{"compound": "Ti2Ta2In", "space_group": "I4/mmm, No. 139", "method": "GGA-PBEsol", "density [g/cm3]": 10.71, "energy relative to the most stable decomposition products [meV per atom]": -7, "DOS at the Fermi level [per eV per atom]": 0.95}
{"compound": "TiW7", "space_group": "P4/mmm, No. 123", "method": "r²SCAN", "λep⟨(ħω)²⟩ with the r²SCAN functional [meV²]": 88, "Allen-Dynes logarithmic average frequency ωln calculated with the r2SCAN functional [meV]": 19.8}
{"compound": "BiScS3(001)", "space_group": "P2_1/m, No. 11", "method": "r2SCAN+D4", "surface energy γ [J m⁻²]": 0.12}
{"compound": "CuAlSnS4", "space_group": "P4_122, No. 91", "system": "temperature: 300", "method": "r2SCAN+rVV10", "κL along c at room temperature (r2SCAN-BTE) [W/(m·K)]": 6.69}
{"compound": "Sn2SeS", "space_group": "Pmc21", "method": "r2SCAN+rVV10", "formation enthalpy [eV/atom]": -0.49}
{"compound": "sillenite Bi12TiO20", "system": "gap: HSE06, wavelength: 633, thickness: 500", "method": "r2SCAN with spin-orbit coupling, by independent particles and with the shift to HSE06's gap, at 633 nm", "index of refraction at λ = 633 nm with spin–orbit interaction (if hν is below the direct bandgap)": 2.485, "Δn at 633 nm (with SOC, for hν < direct Eg)": 0.000}
{"compound": "BiSc3Te2", "space_group": "P63/mmc", "method": "r²SCAN", "cell volume per atom [A^3/atom]": 26.4}
{"compound": "CdSbP", "space_group": "C2, No. 5", "method": "phonons at Γ and the response to a field (r2SCAN+rVV10)", "relative permittivity εr (static, AMSET input)": 21.4, "effective polar-mode energy Epo [meV]": 14}
{"compound": "LiBa4CuO4(CO3)2", "space_group": "I-42m, No. 121", "method": "HSE", "formation enthalpy [eV/atom]": -2.17}
{"compound": "RaMn2O(PO4)2", "space_group": "C2, No. 5", "method": "r2SCAN+U", "formation enthalpy [eV/atom]": -2.55}
{"compound": "antiperovskite La3AlN", "space_group": "Pm-3m", "system": "at: R", "method": "r2SCAN, harmonic", "lowest Γ-point optical phonon frequency (r2SCAN, negative if imaginary) [cm-1]": 76, "ω_max(Γ) (r2SCAN, no LO-TO splitting) [cm-1]": 300, "min. cell-doubling phonon freq. (r2SCAN, imaginary as negative) [cm-1]": 29, "r2SCAN imaginary soft-mode frequency (most negative value, 0 if none) [cm-1]": 0, "maximum phonon wavenumber at the r2SCAN level [cm-1]": 373, "mean vibrational frequency from the r²SCAN functional [cm-1]": 149}
{"compound": "MnInTeO6", "space_group": "Pc, No. 7", "method": "r2SCAN+U", "shear modulus [GPa]": 74, "Young modulus [GPa]": 196}
{"compound": "Ca2FePdO6", "space_group": "P2_1/c, No. 14", "method": "r2SCAN+U", "formation enthalpy [eV/atom]": -1.96}
{"compound": "Mg2Mn(PO4)2", "space_group": "P2_1/c, No. 14", "method": "r2SCAN+U", "maximum magnetic moment on an individual atom [μ_B]": 4.26, "magnetisation μ0M [T]": 0.00, "min(E_non-FM) − EFM [meV per magnetic atom]": -2}
{"compound": "BaMn2O(PO4)2", "space_group": "C2", "method": "r2SCAN+U", "remark": "the magnetic order is undecided", "magnetic moment [μB/atom]": 0.57}
{"compound": "Zn3Al2SeS5", "space_group": "Cm, No. 8", "method": "HSE", "magnetic moment [μB/atom]": 0.00}
{"compound": "Ca4HfZrO8", "space_group": "Pbam, No. 55", "system": "temperature: 300", "method": "r²SCAN", "LTC in the direction of easiest heat flow at room temperature from the phonon Boltzmann equation at the r2SCAN level [W/(m·K)]": 10.15, "r2SCAN-BTE orientationally averaged lattice thermal conductivity at room temperature in the isotopically pure limit [W/(m·K)]": 7.12, "four-phonon contribution to the total scattering rate of heat-carrying phonons at room temperature (BTE, r2SCAN) [%]": 4.7, "phonon mean free path at which the normalized cumulative κL reaches 0.5 (BTE with r2SCAN, T = 300 K) [nm]": 37.6, "BTE-calculated LTC along the a axis at room temperature using r2SCAN [W/(m·K)]": 5.44, "lattice thermal cond. κ_latt ∥ b (T = 300 K, r2SCAN, Boltzmann eq.) [W/(m·K)]": 5.51}
{"compound": "wurtzite-stannite Cu2CdSiS4", "method": "r2SCANh, of the electrons alone, at long wavelengths", "n_max − n_min": 0.052, "real part of the refractive index": 2.479}
{"compound": "ordered Hg0.5Zn0.5Se", "space_group": "R3m, No. 160", "method": "r2SCAN+rVV10", "cell volume per atom [A^3/atom]": 25.5}
{"compound": "SrAg2Bi2(102)", "space_group": "P4/nmm, No. 129", "method": "r²SCAN", "vacuum work function [eV]": 3.74}
{"compound": "Sc2GaV2O8", "space_group": "C2/m, No. 12", "method": "r²SCAN", "formation enthalpy [eV/atom]": -2.99}
{"compound": "Bi2GeTe4", "space_group": "R-3m, No. 166", "method": "G0W0 from HSE06 with spin-orbit coupling", "E_inv (G0W0, negative for inverted bands) [eV]": 0.18, "G0W0 class margin [eV]": 0.18}
{"compound": "NiTiF6", "space_group": "R-3", "method": "r²SCAN", "magnetic moment [μB/atom]": 0.00}
{"compound": "Cd5SeS4", "space_group": "P21", "method": "r2SCAN+rVV10", "cell volume per atom [A^3/atom]": 25.7}
{"compound": "ilmenite-type MnSnO3", "space_group": "R-3", "method": "HSE", "HSE06 maximum zone-center phonon frequency without the non-analytical term correction [cm-1]": 631, "HSE06-calculated scattering efficiency S of the strongest Raman band above 50 cm⁻¹ [10⁻⁹ per cm and steradian]": 405.6, "total Raman scattering efficiency above 50 cm⁻¹ (HSE06, LO modes excluded) [10⁻⁹ per cm and steradian]": 573.4, "area of the dominant Raman line normalised to that of the whole spectrum, from the HSE06 hybrid functional [%]": 71, "HSE06 Raman shift of the most intense line [cm-1]": 631}
{"compound": "CaPbF6", "space_group": "Fm-3m, No. 225", "method": "HSE", "calculated energy band gap [eV]": 5.96}
{"compound": "CaGd2Te4", "space_group": "P2/m, No. 10", "method": "Boltzmann equation in the hybrid HSE06", "fractional contribution of the wave-like channel to κph at room temperature (BTE, HSE06 force constants) [%]": 3.44, "average fractional linewidth Γ/ω at room temperature from the HSE06 phonon BTE [%]": 1.44}
{"compound": "CrFeAs2", "space_group": "Pnnm", "system": "j: 1.3, double counting: fixed, bands: r2scan, kelvin: 600", "method": "r2SCAN+DMFT at 600 K with J = 1.3 eV and a fixed double counting", "resistivity change with the assumed scattering rate scaled by 0.1 [%]": 1, "DMFT power factor in the paramagnetic state at 600 K [μW/(cm K²)]": 0.5, "electronic thermal conductivity κe in the paramagnetic state at 600 K from DMFT [W/(m·K)]": 8.2}
{"compound": "Cd4BeTe5", "space_group": "I-4, No. 82", "method": "phonons at Γ and the response to a field (r2SCAN+rVV10)", "relative permittivity εr (static, AMSET input)": 10.4, "effective polar-mode energy Epo [meV]": 21}
{"compound": "chalcopyrite AgGaSe2", "space_group": "I-42d, No. 122", "method": "HSE", "calculated energy band gap [eV]": 1.40, "expt.": "band gap = 1.8 eV (powder, optical band gap)"}
{"compound": "ZrVN", "space_group": "P4/nmm, No. 129", "method": "r2SCAN, from the optical spectrum", "plasma frequency of the conduction electrons [eV]": 4.84}
{"compound": "MgCd4Se5", "space_group": "I-4", "method": "r2SCAN+rVV10", "shear modulus [GPa]": 15, "Young modulus [GPa]": 41}